Computed values

Within DFT (r2SCAN), CaH₂Pt in R3̄m is found to have a volume of 14 Å3/atom. Within DFT-PBEsol, Al₂PtV in P4/mmm is found to have an intrinsic resistivity at 300 K of 16 μΩ-cm. Within DFT (r2SCAN), Al₆C₃S₂Te in C2 is found to have a crystallographic density Dx of 3.295 g/cm³, a ⟨dNN⟩ of 2.102 angstrom, an a of 11.73 angstrom, a unit-cell edge length b of 4.955 angstrom, a c of 7.285 angstrom and a cell angle beta (conventional cell) of 111.9 °. Within rVV10, KSnBrI2 in P21/m is found to have a calculated minimum direct band gap of 2.249 eV. Within DFT-PBEsol, AlTa₄W₅ in P4/mmm ((001) in-plane biaxial strain of +1%) (remark: without LO-TO splitting) is found to have a highest-frequency Γ mode without LO–TO splitting of 344 cm-1. Sc2PbHfO6 in R3 was studied in DFT-PBEsol, where its calculated minimum direct band gap equals 3.126 eV. Ti3Zn6Si2Ge in C2/m was studied in hybrid DFT (HSE06), where its density of electronic states g(E) within roughly 0.4 eV on either side of the Fermi level equals 0.253 states/eV per atom, its maximum zone-centre vibrational frequency of the computational cell equals 336.9 cm-1 and its ΔE_mix vs. P4/mmm TiZn₂Si and P4/mmm TiZn₂Ge equals 1.199 meV atom⁻¹. Ta2WN3 in Cm was studied in hybrid DFT (HSE06), where its calculated band gap equals 0.0 eV. Br₄KTl₃ in Pm3̄m was studied in DFT (LDA), where its heat of formation equals -1.2 eV atom⁻¹. Within hybrid DFT (HSE06), CuN₂P in I4̄2d (uniaxial strain ∥ [110]: +2.25%) is found to have a calculated minimum direct band gap of 3.703 eV. CuInY in P6₃/mmc was studied in hybrid DFT (HSE06), where its Debye temperature from elastic wave velocities equals 299.1 K. Cu₂GeTe₄Zn in I4̄ (uniaxial strain ∥ [100]: +1%) was studied in r2SCAN+D3(BJ)-ATM, where its volume equals 27 Å3/atom. Within hybrid DFT (HSE06), AsGa₂O₈Ta in Cmmm is found to have a calculated band gap of 2.9 eV. Within DD-r2SCANH, S₆SnZr₂ in C2/m is found to have a calculated band gap of 1.7 eV. Heusler Co₂FeSi (uniaxial strain ∥ [001]: -1.2%) was studied in hybrid DFT (HSE06), where its net magnetization equals 1.5 Bohr magnetons per atom. In the lab, unstrained Co2FeSi (L2_1 Heusler, Fm-3m) shows a saturation moment per atom of 1.492 μB (5 K, SQUID magnetometry). CGeSi₂ in Fmm2 (uniaxial strain ∥ [001]: -0.8%) was studied in GFN1-xTB (tight binding), where its lowest ω_opt(Γ) (< 0 if imaginary) equals 132.5 cm-1. Al₇La₂Mg in P4̄m2 was studied in DFT-PBEsol, where its volume equals 21 Å3/atom. Within TASK, CdPb₃S₂Se₂ in R3̄m is found to have a harmonic mean of the directional hole effective masses of 0.328 m_0. Ba2Au3Ge in Pmm2 was studied in DFT (r2SCAN), where its B0 equals 51 GPa. S₃SeTe₂V₃ in Cm (lattice parameters set to Mo₃S₃SeTe₂ values) was studied in HISS (remark: doubtful: the step to a band edge, which was taken from another method's bands, may not hold here), where its calculated band gap equals 0.4 eV. Within DFT-PBEsol, SrInSn in P63mc is found to have a heat of formation of -0.5 eV atom⁻¹. Al3GaSnAs2Se in Cm was studied in optB86b-vdW, where its effective mass of electrons equals 0.09 m_0. Br₂O₂Sr₂Zn in C2/m was studied in HSE06+BSE, where its refractive index at λ = 589 nm from the Bethe–Salpeter equation equals 2.069. Within PBE0, AuFrSe in Cmcm (lattice parameters set to FrAuS values) is found to have a calculated band gap of 2.8 eV. BeZn4SeTe4 in Imm2 (-0.75% biaxial strain in the (001) plane) was studied in DFT (r2SCAN), where its a equals 4.160 angstrom, its unit-cell edge length b equals 20.93 angstrom, its c equals 5.952 angstrom, its crystallographic density Dx equals 5.510 g/cm³, its ⟨dNN⟩ equals 2.506 angstrom and its shortest bond length from Te to its first coordination sphere equals 2.450 angstrom. AgLa2Zn3Al4 in P-4m2 was studied in PET-MAD-S 1.6 (machine-learned potential), where its lowest ω_opt(Γ) (< 0 if imaginary) equals 69.13 cm-1. CaKO₄RbSn in P2/m ((001) in-plane biaxial strain of +1.5%) was studied in PET-OMat-S (machine-learned potential), where its total energy per atom referenced to zero strain equals 3.921 meV atom⁻¹ and its average of the two in-plane principal stresses (tension taken as positive) equals 2.554 GPa. SiTa in Pnma (uniaxial strain ∥ [001]: +0.5%) was studied in DFT (r2SCAN), where its lowest ω_opt(Γ) (< 0 if imaginary) equals 98.65 cm-1. H₂PdZr₂ in I4/mmm was studied in vdW-DF2, where its density of electronic states g(E) within roughly 0.2 eV on either side of the Fermi level equals 0.752 states/eV per atom. Within SevenNet-l3i5 (machine-learned potential), AgCoIrNi in Pmm2 (uniaxial strain ∥ [010]: +0.5%) is found to have a total energy per atom referenced to zero strain of 0.241 meV atom⁻¹ and a uniaxial stress (+ tensile, − compressive) of 1.129 GPa. Within DFT-PBEsol, MgCdSn2P4 in I-4 (remark: without LO-TO splitting) is found to have a highest-frequency Γ mode without LO–TO splitting of 360 cm-1. Within hybrid DFT (HSE06), LuRh3B2 in P6/mmm is found to have a density of electronic states g(E) within roughly 0.2 eV on either side of the Fermi level of 0.353 states/eV per atom.